At the HSEsol level, Ti8O13 (space group R-3) shows a calculated E_gap of 0.54 eV. At the HSE06@PBE level, GeSi3O8 (space group C2) (+1.5% biaxial strain in the (001) plane) shows a calculated E_gap of 6.35 eV. At the GGA-PBE level, Mo2SSe3 (space group P-6m2) shows a calculated E_gap of 0.36 eV. At the HSE06@PBE level, Na2SiO3 (space group Cmc21) shows a calculated E_gap of 5.68 eV. According to TPSS, Ta2AsP (space group Imm2) (biaxially strained by -1.5% in the (001) plane) has a calculated E_gap of 0.00 eV. Experimentally, LiNbO3 (trigonal, R3c) has a band gap of 4.2 eV (single crystal). At the PW91 level, LiNbO3 (space group Amm2) shows a calculated E_gap of 2.30 eV. At the r2SCAN meta-GGA level, ilmenite-type KSbO3 shows a calculated E_gap of 3.42 eV. At the rev-vdW-DF2 level, matlockite-type SrFCl (space group P4/nmm) shows a calculated E_gap of 5.92 eV. According to DFT-LDA, Ca2HfZrO6 (space group P4/mmm) (pressure: 10 GPa) has a calculated E_gap of 3.47 eV. According to GGA-PBEsol, ScAlN2 (space group P3m1) has a calculated E_gap of 3.27 eV. In the lab, unstrained Sr2SnO4 (Cmce) shows an optical gap of 4.6 eV (roughly, at an unstated temperature, by optical absorption). At the HSE06@PBE level, Ruddlesden-Popper Sr2SnO4 (space group I4/mmm) (+2% biaxial strain in the (001) plane, other dimensions held) shows a calculated E_gap of 4.12 eV. When unstrained Si (4-layer polytype, P63/mmc) is measured, the band gap is 1.2 eV (optical transmission). According to HSE06 hybrid DFT, lonsdaleite Si (biaxially strained by +1.5% in the (0001) plane) has a calculated E_gap of 0.98 eV. According to PW91, NbW (space group Cmmm) has a calculated E_gap of 0.00 eV. According to HSE06 hybrid DFT, Pb2ZrTiO6 (space group Pmm2) has a calculated E_gap of 3.68 eV. In the lab, unstrained PbF2 (cubic, Fm-3m) shows a band gap of 5.0 eV. According to GGA-PBE, PbF2 (space group P212121) (+2.25% shear deformation between [100] and [010]) has a calculated E_gap of 4.22 eV. According to HSE06 hybrid DFT, Sr2HfRuO6 (space group P4/mmm) has a calculated E_gap of 0.00 eV. At the GGA-PBEsol level, Sc5In2N7 (space group Immm) (ordering with Immm symmetry, 29% of pairs unlike) shows a calculated E_gap of 0.57 eV. According to HSE06@PBE, SnSi5C6 (space group P3m1) has a calculated E_gap of 1.74 eV. At the r2SCAN meta-GGA level, WMoSi4 (space group C2/m) shows a calculated E_gap of 0.00 eV. According to DFT-LDA, Sn4Si4C5Ge3 (space group P3m1) (biaxially strained by -1.2% in the (0001) plane) has a calculated E_gap of 0.00 eV. At the GGA-PBE level, SrCaHf2O6 (space group I-42m) (lattice parameters set to SrCaTi2O6 values) shows a calculated E_gap of 4.47 eV. At the r2SCAN meta-GGA level, Sc3AlN4 (space group Pmmm) shows a calculated E_gap of 0.70 eV. According to SCAN, Hf3Zr2O10 (space group I4/mmm) has a calculated E_gap of 3.96 eV. According to PBEsol0, Sn2PbSeTe2 (space group P3m1) has a calculated E_gap of 0.75 eV.